{"compound": "cubic perovskite lead titanate", "system": "at 12 GPa", "method": "r²SCAN", "mean atomic volume [Å^3/atom]": 12, "experiment": "PbTiO3 (P4mm) at ambient pressure: volume 12.63 Å³/atom (diffraction)"}
{"compound": "In2PAs", "space_group": "P-4m2", "method": "GGA-PBE", "mean atomic volume [Å^3/atom]": 28}
{"compound": "zirconium cobalt hydride", "space_group": "Cmcm", "system": "+2.25% shear strain between [001] and [010]", "method": "GGA-PBE", "mean distance to the closest neighbouring atom [angstrom]": 1.746, "smallest first-neighbour distance of cobalt [angstrom]": 1.607, "first-shell Co bond distance (max.) [angstrom]": 1.766}
{"compound": "ordered In₀.₇₅Ga₀.₂₅Se₀.₆₂₅S₀.₃₇₅", "space_group": "P3m1", "method": "GLLB-SC", "directional harmonic mean hole mass ⟨1/m_h*⟩⁻¹ [m₀]": 0.280}
{"compound": "PtHfSi", "space_group": "F4̄3m", "method": "GGA-PBE", "lowest optical-branch frequency at the BZ center (negative for an imaginary mode) [cm⁻¹]": 176.9, "mean high-frequency relative permittivity": 15.57, "n_∞ (orientational average)": 3.946, "optical birefringence (extraordinary minus ordinary)": 0.000}
{"compound": "HfZr₂O₆", "space_group": "I4/mmm", "method": "r²SCAN", "ΔH_f [eV per atom]": -3.8}
{"compound": "ordered Si₀.₅Ge₀.₂₅Sn₀.₂₅", "space_group": "P6̄m2", "method": "GFN1-xTB (tight binding)", "mean atomic volume [Å^3/atom]": 25}
{"compound": "Al₅Mo", "space_group": "P6₃22", "method": "TPSS", "DOS near E_F (about ±0.4 eV) [states/eV per atom]": 0.199}
{"compound": "Mo2TiN3", "space_group": "P-3m1", "system": "at 1.5 GPa", "method": "GGA-PBEsol", "mean atomic volume [Å^3/atom]": 10}
{"compound": "SrTaSbO6", "space_group": "F-43m", "method": "GW (G0W0@PBE)", "calculated bandgap energy [eV]": 4.9}
{"compound": "GaAuSe₂", "space_group": "P3m1", "system": "on the lattice of AuScSe2", "method": "PBE+D3(BJ)", "remark": "doubtful", "⟨v_F⟩ [10⁵ m/s]": 3.603}
{"compound": "moncheite (platinum ditelluride)", "system": "+1% uniaxial strain along [0001]", "method": "LDA", "calculated bandgap energy [eV]": 0.0, "experiment": "PtTe2 (1T monolayer, P-3m1): band gap 0.51 eV (monolayer, film, scanning tunneling spectroscopy)"}
{"compound": "zinc-blende Si₀.₅Sn₀.₅", "method": "r²SCAN", "mean atomic volume [Å^3/atom]": 27}
{"compound": "Al₄CuMgO₈", "space_group": "F4̄3m", "method": "GGA-PBEsol", "D_calc [g/cc]": 4.051, "mean distance to the closest neighbouring atom [angstrom]": 1.920, "length of lattice vector a [angstrom]": 8.097, "average Cu-site bond length (4 nearest neighbors) [angstrom]": 1.952}
{"compound": "RbNiFeAs2", "space_group": "I-4m2", "system": "on the lattice of KNiFeAs2", "method": "GGA-PBEsol", "calculated bandgap energy [eV]": 0.0}
{"compound": "Fe₃TlO₆", "space_group": "P2/c", "method": "r²SCAN", "largest single-site spin moment (m_max) [Bohr magnetons]": 4.060}